monoclinic Ag2TeS3 [Cc, No. 9] by DD-r2SCANH with spin-orbit coupling -> theoretical band gap 2.23 eV
orthorhombic FeAsSe [Pmn21, No. 31] by PBEsol -> theoretical band gap 0.00 eV; vs observed: FeAsSe (arsenopyrite type, P21/c): band gap = 0.6 eV (ceramic, thermal gap, from data at 600-900 K, resistivity versus temperature)
2H-YCuO2 [P63/mmc, No. 194] by r2SCAN -> theoretical band gap 2.96 eV; vs observed: YCuO2 (phase not stated): optical gap = 3.5 eV
rhombohedral KZn2(BO3)Br2 [R32, No. 155] by HSE06 -> theoretical band gap 5.41 eV; vs observed: optical gap = 5.93 eV (UV absorption)
trigonal LaTiSbO6 [P312, No. 149] by PBE -> theoretical band gap 2.85 eV
trigonal Ba2La6O11 [P-3m1, No. 164] by HSE06 -> theoretical band gap 4.72 eV
triclinic C4Cl4 [P-1, No. 2] by HSE06 -> theoretical band gap 3.04 eV
CsCdAs [P-6m2] by r2SCAN -> theoretical band gap 0.15 eV
orthorhombic Cs2PdSb2 [Cmcm, No. 63] by HSEsol -> theoretical band gap 1.26 eV
tetragonal Li2RhF7 [P42/m, No. 84] by HSE06 -> theoretical band gap 2.08 eV
cubic Cu6TaNbS8 [F-43m, No. 216] by r2SCAN -> theoretical band gap 1.92 eV
MgCr2Be3 [P63/mmc] by r2SCAN -> theoretical band gap 0.00 eV
orthorhombic Bi4Se3S3 [Pmn21, No. 31] by HSE06 -> theoretical band gap 1.60 eV
LiMo3C2O2 [P63/mmc] by r2SCAN -> theoretical band gap 0.00 eV
rhombohedral Ra3Dy4O9 [R32, No. 155] by HSE06 (remark: 4f levels left out) -> theoretical band gap 4.36 eV
cubic Ra2RuBr6 [Fm-3m, No. 225] by HSE06 -> theoretical band gap 2.82 eV